DFT results

compound & space group & system & expt. & functional & remark & result \\
\hline
kesterite Cu2ZnGeS4 & I-4 & - & band gap = 2.25 eV (single crystal, spectroscopic ellipsometry at room temperature) & optB88-vdW & doubtful & theoretical largest energy gap near the Fermi level 0.548 eV \\
chalcopyrite copper gallium selenide & - & iron substitutional on gallium (FeGa), 1 out of 8 & undoped CuGaSe2 (I-42d): band gap = 1.63 eV & DFT-HSE06 & - & theoretical largest energy gap near the Fermi level 1.033 eV; theoretical gap between the highest occupied and lowest unoccupied levels 1.033 eV; total magnetic moment per cell 5 Bohr magnetons; largest single-site spin moment (m_max) 3.798 Bohr magnetons \\
HgCd2Mg3S6 & Cm & gallium substitutional on cadmium (GaCd) (site 2 of 2), 1 out of 6 & - & DFT-PBEsol & - & theoretical largest energy gap near the Fermi level 1.356 eV; theoretical gap between the highest occupied and lowest unoccupied levels 0.000 eV \\
Bi2S2Se & - & neutral bismuth-on-sulfur antisite (BiS) in a sheet, 35-atom host supercell & - & DFT-r2SCAN & - & theoretical largest energy gap near the Fermi level 0.942 eV; theoretical gap between the highest occupied and lowest unoccupied levels 0.000 eV \\
FeSi-type ruthenium monosilicide & P2_13 & - & band gap = 0.26 eV (electrical transport) & DFT-r2SCAN & - & theoretical largest energy gap near the Fermi level 0.292 eV; theoretical gap between the highest occupied and lowest unoccupied levels 0.292 eV \\
CdSn5Se6 & C2/m & neutral Se-on-Sn antisite (site 3 of 3), 36-atom cell & - & MS-PBEl & - & theoretical largest energy gap near the Fermi level 0.399 eV; theoretical gap between the highest occupied and lowest unoccupied levels 0.000 eV \\
cubic spinel zinc gallate & - & - & - & revM06 & - & theoretical largest energy gap near the Fermi level 6.570 eV; theoretical gap between the highest occupied and lowest unoccupied levels 6.570 eV \\
AgSbGa2S5 & - & Ru substituting for Sb in a sheet, 1 in 4 & - & DFT-HSE06 & - & theoretical largest energy gap near the Fermi level 0.302 eV; theoretical gap between the highest occupied and lowest unoccupied levels 0.000 eV \\
CuCNS & P63mc & - & band gap = 3.6 eV & GW (G₀W₀@r²SCAN) & - & theoretical largest energy gap near the Fermi level 3.224 eV; theoretical gap between the highest occupied and lowest unoccupied levels 3.224 eV \\
Sn2ZnNa2S6 & Fdd2 & indium substitutional on tin (InSn), 1 out of 8 & undoped Sn2ZnNa2S6 (orthorhombic, Fdd2): band gap = 2.71 eV & PBEsol+D3(BJ) & - & theoretical largest energy gap near the Fermi level 1.438 eV; theoretical gap between the highest occupied and lowest unoccupied levels 0.000 eV \\
In2SiO5 & P-1 & neutral silicon self-interstitial (Si_i), 32-atom host supercell & - & DFT-HSE06 & - & theoretical largest energy gap near the Fermi level 1.827 eV; theoretical gap between the highest occupied and lowest unoccupied levels 1.827 eV \\
AgCs2As & Cmcm & neutral cesium-on-silver antisite (CsAg), 32-atom host supercell & - & r²SCAN+D4 & - & theoretical largest energy gap near the Fermi level 0.930 eV; theoretical gap between the highest occupied and lowest unoccupied levels 0.930 eV \\
Pd2Te2SeS & P21 & neutral S vacancy, 24-atom cell & - & DFT-HSE06 & - & theoretical largest energy gap near the Fermi level 0.524 eV; theoretical gap between the highest occupied and lowest unoccupied levels 0.524 eV \\
Sc2C3N6 & R-3c & - & - & DFT-PBEsol & - & theoretical largest energy gap near the Fermi level 3.253 eV; theoretical gap between the highest occupied and lowest unoccupied levels 3.253 eV \\
InAlPSb & Pmc21 & neutral Al vacancy, 32-atom cell & - & AM05 & - & theoretical largest energy gap near the Fermi level 0.411 eV; theoretical gap between the highest occupied and lowest unoccupied levels 0.000 eV \\
La3NbO7 & Pnma & - & La3NbO7 (phase not stated): band gap = 3.9 eV (powder) & RS-DDH & - & theoretical largest energy gap near the Fermi level 4.910 eV; theoretical gap between the highest occupied and lowest unoccupied levels 4.910 eV \\
PtS & P42/m & Ge substituting for S, 1 in 16 & undoped PtS (tetragonal, B17, P42/mmc): optical gap = 0.8 eV (polycrystal) & DFT-HSE06 & - & theoretical largest energy gap near the Fermi level 0.989 eV; theoretical gap between the highest occupied and lowest unoccupied levels 0.989 eV \\
Zn3Be2SSe4 & Cm & neutral sulfur self-interstitial (S_i), 30-atom host supercell & - & DFT-HSE06 & - & theoretical largest energy gap near the Fermi level 3.357 eV; theoretical gap between the highest occupied and lowest unoccupied levels 3.357 eV \\
kyanite (Al2SiO5) & P-1 & - & band gap = 9.4 eV (kyanite, 300 K, normal-incidence specular reflectance) & B3PW91 & - & theoretical largest energy gap near the Fermi level 8.012 eV; theoretical gap between the highest occupied and lowest unoccupied levels 8.012 eV \\
NbTlNa2O4 & I-42m & tin substitutional on niobium (SnNb), 1 out of 4 & - & DFT-HSE06 & - & theoretical largest energy gap near the Fermi level 3.138 eV; theoretical gap between the highest occupied and lowest unoccupied levels 0.000 eV; total magnetic moment per cell 1 Bohr magnetons; largest single-site spin moment (m_max) 0.158 Bohr magnetons \\
Sn2Cs2O3 & R-3m & - & - & DFT-HSE06 & - & theoretical largest energy gap near the Fermi level 1.689 eV; theoretical gap between the highest occupied and lowest unoccupied levels 1.689 eV \\
MnSb2O6 & P-31m & - & MnSb2O6 (P321): band gap = 1.78 eV (nanostructure, photoacoustic spectroscopy), ordered moment = 4.12 μB (for Mn, 6 K, neutron powder diffraction) & DFT-HSE06 & - & theoretical largest energy gap near the Fermi level 2.398 eV; theoretical gap between the highest occupied and lowest unoccupied levels 2.398 eV; largest single-site spin moment (m_max) 4.633 Bohr magnetons \\
Ga3In3Sc2N8 & P3m1 & neutral scandium-on-indium antisite (ScIn) (site 3 of 3), 48-atom host supercell & - & DFT-HSE06 & - & theoretical largest energy gap near the Fermi level 1.846 eV; theoretical gap between the highest occupied and lowest unoccupied levels 1.846 eV \\
Sc2S2BrI & - & neutral iodine vacancy (VI) in a sheet, 36-atom host supercell & - & DFT-r2SCAN & - & theoretical largest energy gap near the Fermi level 2.303 eV; theoretical gap between the highest occupied and lowest unoccupied levels 0.000 eV \\
FeScLa2O6 & P-1 & neutral lanthanum vacancy (VLa), 30-atom host supercell & - & DFT-HSE06 & not the ground state; doubtful: the run may have ended in a false, metastable or unconverged electronic or spin state & theoretical largest energy gap near the Fermi level 1.531 eV; theoretical gap between the highest occupied and lowest unoccupied levels 1.531 eV; total magnetic moment per cell 10 Bohr magnetons \\
Sr3BSbO3 & P6_3/mmc & phosphorus substitutional on antimony (PSb), 1 out of 6 & - & DFT-r2SCAN & - & theoretical largest energy gap near the Fermi level 2.596 eV; theoretical gap between the highest occupied and lowest unoccupied levels 2.596 eV \\
stannite Cu2HgSnSe4 & I-42m & - & band gap = 0.17 eV (tetragonal) & HSEsol & - & theoretical largest energy gap near the Fermi level 0.325 eV; theoretical gap between the highest occupied and lowest unoccupied levels 0.325 eV \\
GaBP2 & Pmc21 & - & - & MS1 & - & theoretical largest energy gap near the Fermi level 0.681 eV; theoretical gap between the highest occupied and lowest unoccupied levels 0.681 eV \\
LaSrNaBr6 & P3 & - & - & DD-RSH-CAM & - & theoretical largest energy gap near the Fermi level 6.457 eV; theoretical gap between the highest occupied and lowest unoccupied levels 6.457 eV \\
CrK3O8 & I-42m & neutral lithium at an interstitial site (Li_i), 24-atom host supercell & - & PBEsol+U & - & theoretical largest energy gap near the Fermi level 1.271 eV; theoretical gap between the highest occupied and lowest unoccupied levels 1.271 eV \\
LaBaNO & R3m & neutral lithium at an interstitial site (Li_i), 28-atom host supercell & - & DFT-HSE06 & - & theoretical largest energy gap near the Fermi level 1.800 eV; theoretical gap between the highest occupied and lowest unoccupied levels 0.000 eV \\
orthorhombic MgGeN2 & Pna21 & Cd substituting for Mg, 12.5% Cd & MgGeN2 (Pna21): band gap = 4.28 eV (film, optical transmittance) & DD-r²SCANH & - & theoretical largest energy gap near the Fermi level 4.612 eV; theoretical gap between the highest occupied and lowest unoccupied levels 4.612 eV \\